DFT results

According to HSE03, tetragonal AlScN2 (P4/mmm) (under biaxial strain of -1.6% in the (110) plane) has a calculated direct gap Eg,dir of 1.531 eV.
At the HSE06@PBE level, monoclinic InAl2GaO6 (Cm) (+2% biaxial strain parallel to (001), zero out-of-plane strain) shows a calculated direct gap Eg,dir of 3.618 eV.
At the LDA level, orthorhombic MgCaAsBr (Pmm2) (cell parameters taken from CaMgAsI) shows a calculated direct gap Eg,dir of 1.066 eV.
At the HSEsol level, Sc2O2Se (I4/mmm) (at 3 GPa) shows a calculated direct gap Eg,dir of 3.158 eV.
According to PBE0@PBE, monoclinic Al4GaP5 (Cm) (under biaxial strain of +1% in the (001) plane) has a calculated direct gap Eg,dir of 3.315 eV.
At the AM05 level, orthorhombic LiSiH3O3 (Pna21) shows a calculated direct gap Eg,dir of 4.886 eV.
At the HSE06 level, BaHfTi2O7 (Imma) (at 16 GPa) shows a calculated direct gap Eg,dir of 4.244 eV.
According to PBE0@PBE, a free-standing 2D crystal of GeS (germanium monosulfide) (strained -1.2% along both in-plane axes) has a calculated direct gap Eg,dir of 3.067 eV.
According to HSE06, trigonal SnAl2MgO6 (P-3m1) (under biaxial strain of -3% in the (0001) plane) has a calculated direct gap Eg,dir of 1.590 eV.
At the PBE level, CdMgSSe (R3m) shows a calculated direct gap Eg,dir of 1.613 eV.
Measurements on unstrained LaNbO4 (monoclinic fergusonite, C2/c) find a band gap of 4.35 eV (powder, UV-vis diffuse reflectance). At the HSE06 level, tetragonal LaNbO4 (lanthanum niobate) (P-4m2) (cell parameters taken from YNbO4) shows a calculated direct gap Eg,dir of 2.886 eV.
At the HSE06@PBE level, monoclinic Ga3PAs2 (Cm) (ε_[010] = +2%, uniaxial) shows a calculated direct gap Eg,dir of 1.181 eV.
In the lab, unstrained WO3 (P21/c) shows a smallest direct gap of 3.5 eV (direct optical gap, photoelectrochemical). At the HSE06@PBE level, cubic tungsten trioxide (under biaxial strain of -3% in the (110) plane) shows a calculated direct gap Eg,dir of 2.930 eV.
According to PBE+U, tetragonal Ti2ZrPb3O9 (P4mm) (under biaxial strain of +2.25% in the (001) plane) has a calculated direct gap Eg,dir of 2.767 eV.
At the PBE level, monoclinic AlGa2InP4 (Pm) (under biaxial strain of +0.5% in the (010) plane) shows a calculated direct gap Eg,dir of 1.012 eV.
At the rev-vdW-DF2 level, yellow indium(III) iodide shows a calculated direct gap Eg,dir of 1.873 eV.
At the r²SCAN level, orthorhombic GaCl2 (gallium dichloride) (Pnna) shows a calculated direct gap Eg,dir of 3.907 eV.
At the LAK level, tetragonal Cd5S2SeTe2 (I-4m2) shows a calculated direct gap Eg,dir of 1.024 eV.
At the LDA level, tetragonal Al2PAs (P-4m2) (under biaxial strain of -2.4% in the (001) plane) shows a calculated direct gap Eg,dir of 1.418 eV.
At the LDA level, monoclinic Mo4SSe3Te4 (Pm) shows a calculated direct gap Eg,dir of 0.932 eV.
According to HSE06@PBE, orthorhombic potassium niobate (ε_[100] = +2%, uniaxial) has a calculated direct gap Eg,dir of 4.673 eV.
As measured, ZnMgO2 (alloy, P63mc) has a band gap of 4.5 eV (film). At the PBEsol+D3(BJ) level, orthorhombic ZnMgO2 (Pmn21) (under biaxial strain of +0.8% in the (001) plane) shows a calculated direct gap Eg,dir of 1.729 eV.
As measured, Zn0.8Mg0.2O (alloy, Fm-3m) has a smallest direct gap of 4.73 eV (film, abstract says band gap). According to PBEsol, tetragonal Zn4MgO5 (I-4) (under biaxial strain of +1% in the (001) plane) has a calculated direct gap Eg,dir of 1.069 eV.
According to HSE06, rhombohedral BiAgNCl (R3m) has a calculated direct gap Eg,dir of 2.088 eV.
At the PBE+D3 level, tetragonal Al2BiLaO6 (I-42m) shows a calculated direct gap Eg,dir of 2.644 eV.
According to PBE0, Pt3S2Se4 (C2/m) (-1.6% biaxial strain in the (001) plane) has a calculated direct gap Eg,dir of 0.623 eV.
At the HSE06 level, monoclinic GaIn3Te2Se2 (C2) (uniaxial ε_[001] = -2.4%, ε⊥ = 0) shows a calculated direct gap Eg,dir of 0.643 eV.
At the HSE06@PBE level, trigonal ZnCd2S3 (P3m1) shows a calculated direct gap Eg,dir of 2.211 eV.
Measurements on Zn0.6Mg0.4O (alloy, wurtzite, P63mc) find an optical gap of 4.35 eV (film, 298 K, direct-gap plot, excitonic edge, barrier layer, optical transmittance). At the HSE06@PBE level, Mg2Zn3O5 (Imm2) (+3.6% biaxial strain in the (010) plane) shows a calculated direct gap Eg,dir of 3.029 eV.
In experiments on SiC (F-43m), the smallest direct gap is 6.0 eV (cubic, 300 K). According to GW (G0W0@PBE), 3C-SiC (F-43m) has a calculated direct gap Eg,dir of 5.610 eV.
According to PBE, Sc2H3P3O9 (P63/m) (+3.6% biaxial strain in the (0001) plane, other dimensions held) has a calculated direct gap Eg,dir of 4.573 eV.
At the HSE06@PBE level, cubic NbLaPb2O6 (Fm-3m) (cell parameters taken from Ba2LaNbO6) shows a calculated direct gap Eg,dir of 2.869 eV.